Co2Rh3Al3 (P4/mmm) by DFT (r2SCAN) => average DOS within approximately ±0.2 eV of the Fermi level 0.377 states/eV per atom, electron spin polarization in an energy window around EF -47.20 %, max. atomic spin moment ms 1.824 Bohr magnetons
Sc4TeSe5 (C2), +1.2% uniaxial strain along [100] by hybrid DFT (HSE06) => computed band-gap energy 1.74 eV
ZrSnSSe3 (Cm), +1.6% biaxial strain in the (100) plane by v2-sregTM => average DOS within approximately ±0.2 eV of the Fermi level 0.173 states/eV per atom
WMo2Se6 (P-6m2), +3% biaxial strain in the (0001) plane, other dimensions held by DFT (r2SCAN) => electron effective mass m* 0.66 m₀
SrMg2Sb2O8 (P-3), on the lattice of SrMg2P2O8 by DFT-PBEsol => computed smallest direct gap 2.738 eV
InAl3P2SbAs (Cm), -2% biaxial strain in the (100) plane by DFT-PBEsol => computed smallest direct gap 0.940 eV
C16H30Si2 (P-1), at 1.5 GPa by r2SCAN+D3(BJ) => unit-cell parameter a 5.910 Å, c-axis lattice parameter 8.622 Å, theoretical density 1.207 g/cm³, mean nearest-neighbour distance 1.149 Å, minimum distance from Si to its nearest neighbors 1.862 Å, longest center-to-vertex distance in the Si coordination polyhedron 1.882 Å; vs measured: C16H30Si2 (P-1): a = 6.363, b = 8.963, c = 9.157 Å (single crystal, 178 K, single-crystal X-ray diffraction, on the paper's own axes)
Ba2CuO3 (Immm), +3.6% biaxial strain in the (001) plane by PET-OMat-S (machine-learned potential) => volume per atom 18.5 Å³/atom